## tetragonal Au2CuIn2Sn in #115, Pd substitutional on Cu, 1 in 4
r²SCAN+SOC results
DOS within ~0.4 eV of EF: 0.373 states/eV per atom

## hexagonal Ga2Mg6Pt in #189
PBEsol results
DOS within ~0.4 eV of EF: 0.351 states/eV per atom

## trigonal Ag5Au3PdSn3 in #156, In substitutional on Pd, 1 in 4
PBEsol results
DOS within ~0.4 eV of EF: 0.332 states/eV per atom

## Sn5Ge7 in P2
r2SCAN results
DOS within ~0.4 eV of EF: 0.058 states/eV per atom

## monoclinic Al3AsGaN3 in #6
mBEEF results
DOS within ~0.4 eV of EF: 0.045 states/eV per atom

## orthorhombic CuLa2Pt4Si3 in #21, neutral La vacancy, 40-atom cell
vdW-DF3-opt1 results
DOS within ~0.4 eV of EF: 0.556 states/eV per atom

## Co2AuTe4 in I41/amd, Mn substituting for Co, 1 in 8
PBEsol results
DOS within ~0.4 eV of EF: 0.449 states/eV per atom
spin polarisation near the Fermi level: -6.02 %
total spin moment per cell: 2.345 Bohr magnetons
maximum local spin moment: 2.607 Bohr magnetons

## cubic AuSbSn in #216
PBEsol results
DOS within ~0.4 eV of EF: 0.374 states/eV per atom

## orthorhombic Ga4PdSr2Zn3 in #21, Sn substitutional on Zn (5-fold site), 1 in 9
AM05 results
DOS within ~0.4 eV of EF: 0.426 states/eV per atom

## B2 AlFe
HSEsol results
DOS within ~0.4 eV of EF: 0.735 states/eV per atom
spin polarisation near the Fermi level: -81.98 %
maximum local spin moment: 0.949 Bohr magnetons
experiment: ordered moment 0 μB (for Fe)

## orthorhombic CuSiY in #47, neutral B in an interstitial position, 24-atom cell
LDA results
DOS within ~0.4 eV of EF: 0.483 states/eV per atom

## Ba2CuZn3Sn4 in C222, Ge substituting for Sn (site 1 of 3), 1 in 12
HSE12s results
DOS within ~0.4 eV of EF: 0.289 states/eV per atom

## triclinic SSe9Sn3Ti2 in #1
optB88-vdW results
DOS within ~0.4 eV of EF: 0.401 states/eV per atom

## tetragonal BLaNRh in #129
rev-vdW-DF2 results
DOS within ~0.4 eV of EF: 0.203 states/eV per atom

## LaSc2Zn in P4/mmm, Lu substituting for Sc, 1 in 16
r²SCAN+SOC results
DOS within ~0.4 eV of EF: 1.126 states/eV per atom

## tetragonal In6YZn in #123, neutral Y vacancy, 32-atom cell
OFR2 results
DOS within ~0.4 eV of EF: 0.486 states/eV per atom

## orthorhombic Ge6Nb2Ta in #21, Zr substitutional on Ta, 1 in 4
HISS results
DOS within ~0.4 eV of EF: 0.257 states/eV per atom

## trigonal ordered Hf0.75Ti0.25SeTe in #156, Ta substitutional on Hf (next to 3 Se and 3 Te), 1 in 9
r²SCAN+D3(BJ)-ATM results
DOS within ~0.4 eV of EF: 0.360 states/eV per atom

## orthorhombic ordered LaPt2Sn0.5Si1.5 in #21, Ga substitutional on Si (5-fold site), 1 in 9
HSE06 results
DOS within ~0.4 eV of EF: 0.354 states/eV per atom

## Ba2Zn3In4Sn in P-4m2, neutral Zn-on-In antisite (site 2 of 3), 30-atom cell
HISS results
DOS within ~0.4 eV of EF: 0.317 states/eV per atom

## monoclinic Ca6GaMg in #12, Li substitutional on Ga, 1 in 4
HSE12s results
DOS within ~0.4 eV of EF: 0.739 states/eV per atom

## tetragonal B2FeMn2 in #127, S substitutional on B, 25% S
optB86b-vdW results
DOS within ~0.4 eV of EF: 0.785 states/eV per atom
spin polarisation near the Fermi level: 7.26 %
total spin moment per cell: 12.78 Bohr magnetons
maximum local spin moment: 2.496 Bohr magnetons

## tetragonal CoGaPdTi in #119
HSE06 results
remark: doubtful: the average over energy may be far from the value at the Fermi level itself, and can even change the other way
DOS within ~0.4 eV of EF: 0.199 states/eV per atom

## cubic Cu4MgPt in #216, neutral Pt vacancy, 24-atom cell
r2SCAN results
DOS within ~0.4 eV of EF: 0.345 states/eV per atom